orthorhombic CaCl2 [Pbcn]
functional: r²SCAN+rVV10
formation enthalpy: -2.8 eV per atom
expt.: CaCl2 (Pnnm): formation enthalpy -190 kcal/mol

monoclinic NdMoBO6 [P21]
functional: r²SCAN+rVV10
crystallographic density Dx: 5.24 g/cc
decomposition energy (negative if stable): 12 meV atom⁻¹

monoclinic La7Os4C9 [C2/m]
functional: DFT-r2SCAN
V/N: 18 Å^3/atom

orthorhombic VMnIrGa [Imm2]
functional: DFT-r2SCAN
magnetization M: 0.0 μB per atom

laffittite (AgHgAsS3)
functional: r²SCAN+rVV10
calculated energy gap: 1.4 eV
expt.: optical gap 1.9 eV (at an unstated temperature)

triclinic Mn2WMoO6 [P1]
functional: r²SCAN+U
maximum magnetic moment on an individual atom: 4.12 μB
magnetization: 0.00 T
E(lowest non-FM order) − E(FM): -63 meV per magnetic atom

tetragonal LiAgH2 [P42/mcm]
functional: r²SCAN+rVV10
calculated energy gap: 0.6 eV

double perovskite Ba2LuSbO6
functional: DFT-HSE06
calculated smallest direct band-gap energy Eg,dir: 5.50 eV
crystallographic density Dx: 7.59 g/cc